Within DFT (LDA), AgNiF4 in Cmmm is found to have a magnetic moment of 0.21 Bohr magnetons per atom.

A sheet of TiSeTe was studied in DFT-PBEsol, where its mean 2D Young's modulus equals 20.18 N/m.

Within DFT (r2SCAN), MnTl₂O₄ in #227 is found to have a magnetic moment of 0.00 Bohr magnetons per atom.

Within DFT (r2SCAN), cinnabar HgTe ((0001) in-plane biaxial strain of +1.5%) is found to have a calculated min. direct gap of 1.207 eV. Experimentally, unstrained HgTe (F-43m) has a band gap of 0 eV (a semimetal, at an unstated temperature).